Q: What does PBEsol+D3(BJ) give for Ga₈Se₃Te₅ (Pm, no. 6) (Pm order with 19% unlike pairs) (remark: doubtful: it includes the strain energy of another functional's geometry)?
A: The energy relative to the Pm ordering with 36% unlike pairs is -0.824 meV atom⁻¹.

Task: estimate the DFT-HSE06 result for Mg₆Mo (Fm3̄m, no. 225).
Answer: heat of formation 0.3 eV per atom

Task: estimate the DFT-HSE06 result for CeAu2Ga2 (I4/mmm).
Answer: near-Fermi-level density of states (DOS, window half-width ≈ 0.2 eV) 0.388 states/eV per atom, spin polarisation near the Fermi level -1.17 % and maximum atom-resolved spin moment 0.976 Bohr magnetons

Task: estimate the GFN1-xTB (tight binding) result for Bi₂Se₃ (P31c, no. 159) (-1% biaxial strain in the (10-10) plane).
Answer: mean atomic volume 25 A^3/atom
Measurements on unstrained Bi2Se3 (R-3m) find a volume of 28.38 Å³/atom (diffraction).

Q: What does DD-RSH-CAM give for O₄PSc (P6₂22, no. 180)?
A: The calculated band gap is 9.5 eV.
In experiments on O4PSc (I41/amd), the optical gap is 7.5 eV (powder, exciton peak in VUV luminescence excitation spectrum).

Task: estimate the PET-OMat-S (machine-learned potential) result for Al₇N₂P₂Sb₃ (R3m, no. 160).
Answer: mean atomic volume 21 A^3/atom

Task: estimate the DFT-PBEsol result for InNi₂U₂ (P4/mbm, no. 127) (+2.4% biaxial strain in the (001) plane).
Answer: near-Fermi-level density of states (DOS, window half-width ≈ 0.2 eV) 2.357 states/eV per atom, spin polarisation near the Fermi level 69.08 % and maximum atom-resolved spin moment 1.050 Bohr magnetons

Task: estimate the DFT-r2SCAN result for LaSi₂Zn₂ (P4/mmm, no. 123).
Answer: mean atomic volume 19 A^3/atom

Q: What does DFT (LDA) give for BiIMg₂ (P4/mmm, no. 123)?
A: The near-Fermi-level density of states (DOS, window half-width ≈ 0.2 eV) is 0.331 states/eV per atom and the avg. Fermi velocity v_F is 5.460 10⁵ m/s.

Q: What does DFT-r2SCAN give for zincblende HgS (-0.75% biaxial strain in the (001) plane)?
A: The mean atomic volume is 26 A^3/atom.
Measurements on unstrained HgS (F-43m) find a volume of 25.05 Å³/atom (diffraction).

Q: What does DFT-PBEsol give for Cs₃NbO₂S₂ (Imm2, no. 44) (on the lattice of Cs3VO2S2)?
A: The electron effective mass m* is 0.60 m0.

Q: What does DFT-HSE06 give for CaCu₄MgP₄Sr₂ (C2/m, no. 12) (remark: doubtful: it includes the strain energy of another functional's geometry)?
A: The heat of formation is -0.8 eV per atom.

Task: estimate the DFT-HSE06 result for Sn4GeSiC2 (Pm) (at 2 GPa).
Answer: calculated band gap 0.0 eV

Task: estimate the DFT-PBEsol result for InBi2Te4 (Pbam).
Answer: volumetric mass density 7.697 g/cm^3, mean nearest-neighbour (NN) spacing 3.007 Å, unit-cell edge length a 7.731 Å, cell length b 12.41 Å, unit cell dimension c 4.690 Å and average Te-site bond length (first coordination sphere) 3.127 Å

Task: estimate the DFT-PBEsol result for AlIn₂P₃ (Cmcm, no. 63).
Answer: heat of formation -0.1 eV per atom

Q: What does r2SCAN+rVV10 give for SiSb4Se7 (P-3m1)?
A: The stiffness matrix element C33 is 42.95 GPa, the stiffness matrix element C44 is 22.30 GPa and the polycrystalline Poisson's ratio ν (Hill average) is 0.233.